Simulation summary

According to r²SCAN+rVV10, monoclinic HfO2 has a computed max. energy gap near EF of 4.509 eV and a computed HOMO-LUMO gap of 4.509 eV. Measurements on it find a band gap of 5.8 eV (monoclinic).
At the revTPSS level, Cl replacing S (Cl_S) in CdS (No. 119) (-0.5% (001) epitaxial strain, dopant fraction 1/16) shows a computed max. energy gap near EF of 1.108 eV and a computed HOMO-LUMO gap of 0.000 eV. In experiments on undoped CdS (P63mc), the band gap is 2.42 eV.
At the DFT-PBE level, Na2NiTiO4 (P2/m) shows a computed max. energy gap near EF of 0.967 eV and a computed HOMO-LUMO gap of 0.967 eV.
According to DFT (LDA), Te replacing Se (Te_Se) (site 5 of 7) in Sn4SSe7 (No. 156) (1 out of 21) has a computed max. energy gap near EF of 0.206 eV and a computed HOMO-LUMO gap of 0.206 eV.
According to r²SCANh, P replacing S (P_S) (site 2 of 2) in Cd8S4Te3Se (No. 156) (25% P-doped) has a computed max. energy gap near EF of 0.888 eV and a computed HOMO-LUMO gap of 0.000 eV.
At the DFT-PBEsol level, Ge2SiN4 (No. 122) shows a computed max. energy gap near EF of 2.599 eV and a computed HOMO-LUMO gap of 2.599 eV.
According to DFT-HSE06, a neutral missing N atom (v_N) (site 4 of 4) in alpha-Si3N4 (28-atom simulation cell) has a computed max. energy gap near EF of 3.459 eV, a computed HOMO-LUMO gap of 0.000 eV, a M_tot per cell of 1 Bohr magnetons and a largest local magnetic moment (spin contribution) of 0.116 Bohr magnetons. Measurements on undoped Si3N4 (P31c) find an optical gap of 5.6 eV (powder, diffuse reflectance edge).
According to HSE06@PBE, LaOBiTe2 (No. 67) has a computed max. energy gap near EF of 0.898 eV and a computed HOMO-LUMO gap of 0.898 eV.